Calculated properties

Crystal, Space group, System, Theory, Result, experiment
cubic dimagnesium stannide, -, at a pressure of 3 GPa, r2SCAN meta-GGA, atomic volume 24.3 Å³/atom, Mg2Sn (Fm-3m) at ambient pressure: volume 25.73 Å³/atom (diffraction)
L12 InPt3, -, -, r2SCAN meta-GGA, electron-phonon resistivity at 300 K 21.4 μΩ cm, -
Mg8Si3Sn, No. 221, -, PET-OMAD-S (machine-learned potential), bulk modulus B0 50 GPa, -
CsI, Fm-3m, -, HSE06@PBE, calculated bandgap 4.93 eV, CsI (Pm-3m): band gap 6.2 eV
Zn2SSe, P-4m2, -3% biaxial strain in the (001) plane, DFT (PBEsol), lattice strain Δd/d0 of the (001) planes 3.554 %, -
AuGa2, No. 225, -, r2SCAN meta-GGA, DOS within ~0.2 eV of EF 0.291 states/eV per atom; average band velocity magnitude at EF 11.58 10⁵ m/s; Voigt–Reuss–Hill shear modulus 18.45 GPa; isotropic Young's modulus in the Voigt–Reuss–Hill (VRH) scheme 51.63 GPa; c11 99.94 GPa; c12 78.15 GPa, -
InN (indium mononitride), -, -, HSE06 hybrid DFT, calculated bandgap 0.73 eV, band gap 0.7 eV (photoluminescence)
GaIn2P3, No. 119, -, PET-OMAD-S (machine-learned potential), bulk modulus B0 69 GPa, -